## orthorhombic CS₂ (Cmce), at 1.5 GPa
rev-vdW-DF2 results
remark: without LO-TO splitting
maximum zone-center phonon frequency (no LO-TO splitting): 1519 1/cm
experiment: CS2 (Cmce) at ambient pressure: highest zone-centre phonon = 1530 cm⁻¹ (ATR infrared)

## monoclinic BaC₂ (C2/m)
DFT (PBEsol) results
remark: without LO-TO splitting
maximum zone-center phonon frequency (no LO-TO splitting): 1858 1/cm
experiment: BaC2 (I4/mmm): highest zone-centre phonon = 1832 cm⁻¹ (powder)

## monoclinic Ag₂Ga₂S₃Te (C2), (010) plane strained biaxially by +1.5%
hybrid DFT (HSE06) results
remark: without LO-TO splitting
maximum zone-center phonon frequency (no LO-TO splitting): 339 1/cm

## trigonal Mo₄S₃SeTe₄ (P3m1), (0001) plane strained biaxially by -1.6%
r2SCAN+rVV10 results
remark: without LO-TO splitting
maximum zone-center phonon frequency (no LO-TO splitting): 444 1/cm

## hexagonal Hf₂NZn (P6₃/mmc), at 4.5 GPa
DFT (r2SCAN) results
remark: without LO-TO splitting
maximum zone-center phonon frequency (no LO-TO splitting): 559 1/cm

## tetragonal CaO₈TiV₂ (I-4m2)
PET-MAD-S 1.6 (machine-learned potential) results
remark: without LO-TO splitting
maximum zone-center phonon frequency (no LO-TO splitting): 939 1/cm

## Ti2WNi (P4/mmm)
hybrid DFT (HSE06) results
remark: without LO-TO splitting
maximum zone-center phonon frequency (no LO-TO splitting): 317 1/cm

## TaVNbRu (P4mm), on the lattice of TaVMoRu
DFT (PBEsol) results
remark: without LO-TO splitting
maximum zone-center phonon frequency (no LO-TO splitting): 299 1/cm

## NbRhGe (F-43m), +1.5% uniaxial strain along [110]
DFT (PBEsol) results
remark: without LO-TO splitting
maximum zone-center phonon frequency (no LO-TO splitting): 248 1/cm

## tetragonal AgB₂CuS₄ (I-4), (100) plane strained biaxially by +1.2%
DFT (r2SCAN) results
remark: without LO-TO splitting
maximum zone-center phonon frequency (no LO-TO splitting): 639 1/cm

## rhombohedral GaGe₃H₁₂N (R3m)
vdW-DF2 results
remark: without LO-TO splitting
maximum zone-center phonon frequency (no LO-TO splitting): 2106 1/cm

## Ag2ScInS4 (I-4), +2.4% shear strain between [001] and [100]
DFT (r2SCAN) results
remark: without LO-TO splitting
maximum zone-center phonon frequency (no LO-TO splitting): 349 1/cm

## monoclinic B₂BaMgO₅ (C2), (100) plane strained biaxially by -0.5%
HSE12s results
remark: without LO-TO splitting
maximum zone-center phonon frequency (no LO-TO splitting): 1429 1/cm

## hexagonal Mo₂Se₂Te₄W (P-6m2)
r2SCAN+rVV10 results
remark: without LO-TO splitting
maximum zone-center phonon frequency (no LO-TO splitting): 297 1/cm

## orthorhombic Al₂GaIn₂Sb₅ (Imm2)
DFT-LDA results
remark: without LO-TO splitting
maximum zone-center phonon frequency (no LO-TO splitting): 315 1/cm

## rhombohedral CdIn₂O₆Sn (R3), uniaxial ε_[1-100] = +3%, ε_⊥ = 0
DFT (PBEsol) results
remark: without LO-TO splitting
maximum zone-center phonon frequency (no LO-TO splitting): 571 1/cm

## monoclinic AgAu₄In (C2/m), under uniaxial strain of +0.8% in the [001] direction
DFT (r2SCAN) results
remark: without LO-TO splitting
maximum zone-center phonon frequency (no LO-TO splitting): 147 1/cm

## tetragonal RuSiY (P4/nmm)
PET-OMat-S (machine-learned potential) results
remark: without LO-TO splitting
maximum zone-center phonon frequency (no LO-TO splitting): 343 1/cm

## KPd2H (Fd-3m)
optB88-vdW results
remark: without LO-TO splitting
maximum zone-center phonon frequency (no LO-TO splitting): 1181 1/cm

## SnGe (P3m1), +1.5% biaxial strain in the (11-20) plane, other dimensions held
GFN1-xTB (tight binding) results
remark: without LO-TO splitting
maximum zone-center phonon frequency (no LO-TO splitting): 251 1/cm

## Sc3HgGa2 (P4/mmm)
hybrid DFT (HSE06) results
remark: without LO-TO splitting
maximum zone-center phonon frequency (no LO-TO splitting): 231 1/cm

## Zr2VAl3 (R-3m), +2.4% uniaxial strain along [0001], other dimensions held
PET-OMat-S (machine-learned potential) results
remark: without LO-TO splitting
maximum zone-center phonon frequency (no LO-TO splitting): 435 1/cm

## B8 MgTe, [1-100], [11-20] shear strain component = +3%
DFT (PBEsol) results
remark: without LO-TO splitting
maximum zone-center phonon frequency (no LO-TO splitting): 306 1/cm

## tetragonal Al₂NbPt (P4/mmm), uniaxial ε_[001] = +1.5%, ε_⊥ = 0
DFT (r2SCAN) results
remark: without LO-TO splitting
maximum zone-center phonon frequency (no LO-TO splitting): 333 1/cm

## rhombohedral Ga₂Se₃TeTl₂ (R3m), (0001) plane strained biaxially by +1.6%
r2SCAN+D3(BJ) results
remark: without LO-TO splitting
maximum zone-center phonon frequency (no LO-TO splitting): 279 1/cm

## Ru3Zn (I4/mmm)
hybrid DFT (HSE06) results
remark: without LO-TO splitting
maximum zone-center phonon frequency (no LO-TO splitting): 245 1/cm

## orthorhombic NiSi (Pmmn), [010], [100] shear strain component = +4.5%
DFT (r2SCAN) results
remark: without LO-TO splitting
maximum zone-center phonon frequency (no LO-TO splitting): 423 1/cm
experiment: NiSi (Pnma): highest zone-centre phonon = 398 cm⁻¹ (film, Raman scattering at room temperature)

## tetragonal CoFeSi₂Sr (I-4m2), (001) plane strained biaxially by +0.75%
PET-OMat-S (machine-learned potential) results
remark: without LO-TO splitting
maximum zone-center phonon frequency (no LO-TO splitting): 398 1/cm

## ZrSiO4 (I-4m2)
DFT (PBEsol) results
remark: without LO-TO splitting
maximum zone-center phonon frequency (no LO-TO splitting): 777 1/cm
experiment: ZrSiO4 (zircon, tetragonal, I41/amd): highest zone-centre phonon = 1008 cm⁻¹ (Raman spectroscopy)

## InN (F-43m), +1.2% biaxial strain in the (001) plane
DFT (PBEsol) results
remark: without LO-TO splitting
maximum zone-center phonon frequency (no LO-TO splitting): 450 1/cm
experiment: InN (F-43m): highest zone-centre phonon = 457 cm⁻¹ (film, Raman scattering)

## AuBiOTe (Cmme), at 1.5 GPa
MACE-MPA-0 (machine-learned potential) results
remark: without LO-TO splitting
maximum zone-center phonon frequency (no LO-TO splitting): 382 1/cm

## tetragonal BaGaRh (P4/nmm), with the lattice vectors of SrRhGa
DFT (PBEsol) results
remark: without LO-TO splitting
maximum zone-center phonon frequency (no LO-TO splitting): 240 1/cm